First-principles data

## InB2NSb2 [Cm]
HSE06 results
volume: 18 Å³/atom

## Zr2PdP3 [P-4m2, #115]
PET-MAD-S 1.6 (machine-learned potential) results
volume: 17 Å³/atom

## CdHgZn2Se4 [I-4, #82]
r2SCAN results
volume: 26 Å³/atom

## trigonal barium disilicide
PBEsol results
volume: 24 Å³/atom
experiment: volume = 25.20 Å³/atom (diffraction)